{"formula": "Ra2TeF2", "sg": "I4/mmm", "case": "(100) surface, 8.9 Å film", "xc": "PBEsol", "electron affinity [eV]": 1.89}
{"formula": "Cd7HgS6Te2", "sg": "P3m1", "case": "neutral S vacancy (site 2 of 6), 48-atom cell", "xc": "r2SCAN", "mean outward shift of the defect site's first shell of neighbours [Å]": -0.371, "largest shift of a host atom [Å]": 0.939}
{"formula": "Ta3TiC3Si", "sg": "Cm", "case": "neutral C vacancy (next to 3 Ta and 2 Ti), 24-atom cell", "xc": "LDA", "density of states within about 0.4 eV of the Fermi level [states/eV per atom]": 0.387}
{"formula": "Y4SiSe3(100)", "sg": "I4/mmm", "case": "11.4 Å slab", "xc": "SG4", "remark": "doubtful", "work function [eV]": 2.83}
{"formula": "Mg2ZnO3", "sg": "Cmmm", "case": "(010) surface, 12.7 Å film", "xc": "r²SCAN+rVV10", "surface energy [J/m2]": 1.17}
{"formula": "intermetallic BaCa6", "sg": "R-3", "xc": "optB86b-vdW", "calculated band gap [eV]": 0.00}
{"formula": "SrCaPdGa", "sg": "Amm2", "xc": "HSE06", "density of states within about 0.2 eV of the Fermi level [states/eV per atom]": 0.471, "mean Fermi velocity [10⁵ m/s]": 5.970}
{"formula": "intermetallic Ru4Ir4Ni(100)", "sg": "I4/mmm", "case": "8.0 Å slab", "xc": "r²SCAN+rVV10", "surface energy [J/m2]": 3.66}
{"formula": "lanthanum nickel gold antimonide La2Ni4AuSb3", "sg": "P-4m2", "case": "cadmium-on-gold substitution (CdAu), on 1 of 4 sublattice sites", "xc": "r2SCAN", "substitution energy [eV]": 0.27}
{"formula": "Nb2CN", "sg": "P63/mmc", "case": "(11-20) surface, 7.8 Å film", "xc": "PBEsol", "density of states within about 0.2 eV of the Fermi level [states/eV per atom]": 0.561}
{"formula": "ordered Hf0.5Zr1.5N(010)", "sg": "Amm2", "case": "11.4 Å slab", "xc": "HSEsol", "work function [eV]": 3.38}
{"formula": "In4GaAs4Sb(010)", "sg": "Imm2", "case": "8.6 Å slab", "xc": "AM05", "remark": "doubtful: it includes the strain energy of another functional's geometry", "surface energy [J/m2]": 0.46}
{"formula": "HfTa2NbC4", "sg": "Pmm2", "case": "Sn substituting for Ta (site 2 of 2), 1 in 8", "xc": "WC", "remark": "doubtful: it includes the strain energy of another functional's geometry", "substitution energy [eV]": 5.61}
{"formula": "RuNiCu8Al2", "sg": "P3m1", "case": "neutral Al vacancy (next to 8 Cu), 36-atom cell", "xc": "PBEsol", "density of states within about 0.4 eV of the Fermi level [states/eV per atom]": 0.573}
{"formula": "zirconium gold germanide ZrAuGe2", "sg": "P4/mmm", "xc": "HSE06", "density of states within about 0.4 eV of the Fermi level [states/eV per atom]": 0.343}
{"formula": "intermetallic TaVPt14", "sg": "P4/mmm", "case": "neutral vanadium-on-platinum antisite defect (site 5 of 5), 32-atom supercell", "xc": "r2SCAN", "density of states within about 0.4 eV of the Fermi level [states/eV per atom]": 0.825, "spin polarisation near the Fermi level [%]": 17.88, "largest spin moment on one atom [μB]": 1.507}
{"formula": "intermetallic Ta8Pt(100)", "sg": "I4/mmm", "case": "19.2 Å slab", "xc": "r2SCAN", "work function [eV]": 3.96}
{"formula": "InGaSeTe", "case": "2D form", "xc": "HSE06", "remark": "doubtful", "electron affinity [eV]": 4.15}
{"formula": "SnGe7Se3Te5", "sg": "Pm", "case": "phosphorus-on-tellurium substitution (PTe) (site 2 of 5), on 1 of 10 sublattice sites", "xc": "r2SCAN", "lattice constant a [Å]": 8.824, "lattice constant b [Å]": 4.052, "lattice constant c [Å]": 12.35, "mean distance from the doped site to its 6 nearest neighbours [Å]": 2.826, "change in volume per atom [%]": -3.223}
{"formula": "palladium tin sulfide PdSnS4", "sg": "C2/m", "case": "bromine-on-sulfur substitution (BrS) (next to 1 Pd and 2 Sn), on 1 of 36 sublattice sites", "xc": "BEEF-vdW", "net spin moment of the cell [μB]": 1, "largest spin moment on one atom [μB]": 0.333}
{"formula": "intermetallic Ag12AlGa5", "sg": "P-62m", "xc": "PBEsol", "density of states within about 0.4 eV of the Fermi level [states/eV per atom]": 0.301, "energy of mixing from Ag2Al and Ag2Ga in the P-62m structure [meV/atom]": -1.175}
{"formula": "tantalum niobium germanide TaNb2Ge2", "sg": "P4/mbm", "case": "(101) surface plane, 9.4 Å slab", "xc": "BEEF-vdW", "remark": "doubtful: it includes the strain energy of another functional's geometry", "surface energy [J/m2]": 2.08}
{"formula": "intermetallic NiCuIn4", "case": "(101) slab, ~7 Å thick ({111} of the parent cubic lattice), outermost In replaced by Sn", "xc": "r2SCAN", "density of states within about 0.2 eV of the Fermi level [states/eV per atom]": 0.434}
{"formula": "intermetallic Hf3Ti2In(010)", "sg": "Cmmm", "case": "19.8 Å slab", "xc": "HSE06", "density of states within about 0.2 eV of the Fermi level [states/eV per atom]": 1.028}
{"formula": "Pd6Au5Al", "sg": "Immm", "case": "neutral Pd vacancy (next to 1 Al, 7 Au and 5 Pd), 24-atom cell", "xc": "r2SCAN", "mean outward shift of the defect site's first shell of neighbours [Å]": -0.059, "largest shift of a host atom [Å]": 0.246}
{"formula": "Sc4SiTe3(100)", "sg": "I4/mmm", "case": "5.7 Å slab", "xc": "PBEsol", "density of states within about 0.2 eV of the Fermi level [states/eV per atom]": 0.591}
{"formula": "CaYSeS", "sg": "R3m", "xc": "r2SCAN", "density of states within about 0.4 eV of the Fermi level [states/eV per atom]": 0.346}
{"formula": "AgGaSe2", "sg": "P-4m2", "xc": "v2-sregTM", "calculated widest gap near the Fermi level [eV]": 0.252, "calculated gap between filled and empty levels [eV]": 0.252, "observed": "AgGaSe2 (I-42d): band gap = 1.8 eV (powder, optical band gap)"}
{"formula": "gallium niobium oxide GaNbO4", "sg": "P2/c", "case": "(010) surface plane, 11.1 Å slab", "xc": "r²SCAN+D3(BJ)-ATM", "calculated band gap [eV]": 3.17}
{"formula": "intermetallic CaZn2Al2(100)", "sg": "I4/mmm", "case": "4.1 Å slab", "xc": "PBEsol", "work function [eV]": 3.76}
{"formula": "Cs2Sb2Al2O7", "sg": "P-3m1", "case": "rubidium-on-cesium substitution (RbCs), on 1 of 6 sublattice sites", "xc": "PBEsol", "substitution energy [eV]": 0.05}
{"formula": "BrI", "sg": "Cmcm", "xc": "PET-MAD-S 1.6+D3(BJ) (machine-learned potential)", "bulk modulus [GPa]": 11}